Calculated properties

Tl4TiO4 (C2/m); r²SCAN; energy of formation -1.6 eV/atom
hexagonal magnesium diboride; r²SCAN; volume 10 Å³/atom; vs experimental value: volume 9.68 Å³/atom (diffraction)
ZrReSi (P-62m); the RPA on formation and cohesion (on r²SCAN's orbitals); cohesive energy by the RPA 6.88 eV per atom
SrCaFe2As3P (Pm), double counting: fixed, bands: pbesol, kelvin: 600; PBEsol+DMFT at 600 K with a fixed double counting, paramagnetic; paramagnet's gap by DMFT 0.0 eV; mass enhancement by DMFT 1.33; electronic heat capacity coefficient γ by DMFT, per formula unit 14.8 mJ/(mol K²); paramagnet's largest lasting local moment along one axis by DMFT 0.33 μB; largest instantaneous local moment along one axis by DMFT 1.75 μB
Sc2TiSnO6 (R-3); r²SCAN+rVV10; calculated band gap 1.7 eV
tetragonal KNbMoO₆ (P4₁); r²SCAN+rVV10; calculated band gap 3.1 eV
cubic Ca₆HgO₈ (Fm3̄m); r²SCAN; density 4.34 g/cm³; energy above competing phases 101 meV/atom; cohesive energy 4.94 eV/atom
monoclinic Ag₂Ge₂RuS₅ (P2₁/c); r²SCAN+rVV10; density 5.23 g/cm³; energy above competing phases 117 meV/atom; cohesive energy 3.94 eV/atom
monoclinic Pb₂InGaTe₅ (Cm); r²SCAN+rVV10; volume 36 Å³/atom
Bi2Mn3O9 (I23); derived from a Pourbaix diagram (r²SCAN+U, with tabulated energies of ions and oxides); largest driving force per Mn atom to decompose in water at pH 14 from 0.6 to 1.5 V 1.23 eV
hexagonal Ti₂Nb₇WTe₄Se₁₂ (P6̄m2); r²SCAN; energy of formation -0.9 eV/atom
tetragonal Fe₃Ni₃Sb₄ (P4̄m2); r²SCAN+rVV10; calculated band gap 0.0 eV
triclinic ZrRuF₈ (P1̄); r²SCAN+rVV10; net moment 0.0 μB/atom
Rb2ThIrO6 (R3); r²SCAN; volume 18 Å³/atom
V5Os3B12 (P-6m2), (10-15) surface; r²SCAN; surface energy 2.8 J/m2
HfTa2Se4 (Pnnm); r²SCAN+rVV10; energy of formation -1.0 eV/atom
LaYIrO5 (P2/m); r²SCAN; density 7.25 g/cm³; energy above competing phases 60 meV/atom; cohesive energy 6.36 eV/atom; states at Fermi level 0.13 per eV per atom
orthorhombic GaS₂ (Ima2); r²SCAN+rVV10; energy of formation -0.6 eV/atom
chalcopyrite MgSiAs2 (I-42d); r²SCAN+rVV10; energy of formation -0.4 eV/atom
ZnFe2S4 (I-42m); r²SCAN; net moment 0.0 μB/atom
cubic GaGe₁₄Sb (F4̄3m); r²SCAN; bulk modulus 66 GPa
monoclinic CuMgNi₂O₄ (C2/m); r²SCAN+U; bulk modulus 185 GPa
orthorhombic YVO₃; r²SCAN+U; volume 11 Å³/atom; vs experimental value: volume 11.14 Å³/atom (diffraction)
tetragonal Y₂Ni₂O₅ (I4/mmm); r²SCAN+U; net moment 0.0 μB/atom